[GGA-PBE] HfSi3O8 [Immm], on the lattice of GeSi3O8: calculated electronic band gap = 3.92 eV
[GGA-PBE] Mo2W [#164]: D(E) averaged from about 0.2 eV below to about 0.2 eV above EF = 0.557 states/eV per atom, mean carrier speed at the Fermi energy = 7.552 10⁵ m/s
[GGA-PBEsol] CrInO3 [#161]: max. atomic spin moment ms = 2.703 Bohr magnetons; vs observed: CrInO3 (Pnma): ordered moment 2.5 μB (for Cr, 1.5 K, neutron powder diffraction)
[HSE06@PBE] ordered Hf0.2Zr0.8O2 [#87], ε_biax = +1.5% in the (001) plane: calculated electronic band gap = 5.15 eV